Calculated properties

| Compound | Symmetry | Theory | Calculated energy band gap [eV] | experiment |
|---|---|---|---|---|
| LaLiCs2I6 | P-3m1 | HSE06 | 3.92 | - |
| C10H6N2O6Re2 | P2_1/m | HSE06 | 2.84 | - |
| SnS2 (tin disulfide) | R-3m | HSE06 | 1.96 | SnS2 (P-3m1): band gap = 2.2 eV (n-type) |
| Co3Sc | P6_3/mmc | HSE06 | 0.00 | - |
| Cr2NaRb3O8 | P-3m1 | HSE06 | 4.54 | - |
| MoWSe4 | P-6m2 | GW (G0W0@r2SCAN) | 1.37 | Mo0.5W0.5Se2 (monolayer, P63/mmc): optical gap = 1.57 eV (monolayer, 300 K, photoluminescence) |
| NaCdPS4 | I-4 | HSE06 | 4.01 | - |
| Y3LaAs4 | Cmmm | HSE06 | 0.00 | - |
| Eu3S4 (europium(II,III) sulfide) | I-43d | HSE06 | 0.00 | optical gap = 1.7 eV (Th3P4 type, optical absorption edge) |
| low-temperature covellite (copper(II) sulfide) | - | HSE06 | 0.00 | - |
| CaAu2ZnGa2 | P-3m1 | r2SCAN | 0.00 | - |
| Tl3SO4F | P-43m | r2SCAN | 2.72 | - |
| C20H8NiS12 | P-1 | r2SCAN+rVV10 | 0.00 | - |
| BaCrAs2O8 | C2/m | HSE06 | 2.39 | - |
| hexagonal potassium hexafluorochromate(IV) | - | HSE06 | 3.28 | - |
| ZrW6Mo5 | Immm | r2SCAN | 0.00 | - |
| Zn4CdS5 | P3m1 | GW (G0W0@r2SCAN) | 2.84 | Zn4CdS5 (alloy, F-43m): band gap = 3.25 eV (film, 190 nm, optical absorption) |
| CoCmO3 | R-3c | r2SCAN+U | 1.32 | - |
| SnMgNa2Se4 | C2 | HSE06 | 2.36 | - |
| SrCa7Mn7TiO24 | R3m | r2SCAN+U | 0.91 | - |
| C18H13N3O3 | P-1 | r2SCAN+rVV10 | 1.22 | - |
| InCu2Yb2 | P4/mbm | r2SCAN | 0.00 | - |
| NiBe3KF9 | P-6c2 | HSE06 | 6.80 | - |
| Am2PbO2 | I4/mmm | r2SCAN | 0.00 | - |